DFT results

1. ordered YSc0.5In0.5N2 (space group C2/m), +2.4% uniaxial strain along [001]: DFT-PBEsol min. optical phonon freq. at Γ (imag. as negative) 107.7 1/cm, mean electronic dielectric constant ε∞ 9.559
2. L12 HfRh3, at 20 GPa: PET-OMat-S (machine-learned potential) min. optical phonon freq. at Γ (imag. as negative) 153.1 1/cm
3. Fe2CoNi (space group R-3m): EAM (force field) min. optical phonon freq. at Γ (imag. as negative) 80.67 1/cm
4. cubic ZnS, +1.6% uniaxial strain along [111]: DFT-PBEsol min. optical phonon freq. at Γ (imag. as negative) 272.7 1/cm, mean electronic dielectric constant ε∞ 6.073, isotropically averaged refractive index n(λ → ∞) 2.464, extraordinary minus ordinary refractive index 0.022; vs measured: unstrained ZnS (F-43m): refractive index = 2.37 (at 589 nm); unstrained ZnS (cubic, F-43m): electronic permittivity = 5.13; unstrained ZnS (wurtzite, P63mc): size of the birefringence = 0.004 (single crystal, at 1400 nm)
5. ordered AlTe0.5Se0.25S0.25 (space group P3m1): MACE-MPA-0+D3(BJ) (machine-learned potential) min. optical phonon freq. at Γ (imag. as negative) 28.90 1/cm
6. NiAl2 (space group Immm), -2.4% biaxial strain in the (001) plane: DFT-PBEsol min. optical phonon freq. at Γ (imag. as negative) 209.6 1/cm
7. ordered HfGe0.5Si0.5Se (space group P-4m2): PET-OMat-S (machine-learned potential) min. optical phonon freq. at Γ (imag. as negative) 85.90 1/cm
8. Zr6CN5 (space group C2/m): PET-OMAD-S (machine-learned potential) min. optical phonon freq. at Γ (imag. as negative) 162.1 1/cm